Calculated properties

With r2SCAN, we obtain for Cu$_{3}$(P$_{2}$O$_{7}$)$_{2}$ [P$\bar{1}$] an elastic constant (C24) of 1.3 GPa, an elastic constant (C25) of -11.3 GPa, an elastic constant (C26) of 10.9 GPa, an elastic constant (C34) of 19.9 GPa, an elastic constant (C35) of -25.7 GPa and an elastic constant (C36) of -8.4 GPa.
With r2SCAN, we obtain for NaCa$_{2}$LaS$_{4}$ [P2/m] a hole mass (at 11° from [101]) of 0.76 m_e, a hole mass (at 10° from [10−1]) of 2.0 m_e and a hole mass (along b) of 2.5 m_e.
Calculations on YTiO$_{3}$ [Cc] with r2SCAN+U yield a hydrostatic bulk modulus of 140 GPa. Measurements on YTiO3 (orthorhombic perovskite (GdFeO3 type), Pnma) find a bulk modulus of 163 GPa (295 K, synchrotron powder XRD in diamond-anvil cell).
Calculations on CuCo5Se8 [F-43m] with r2SCAN yield a bulk modulus of 96 GPa.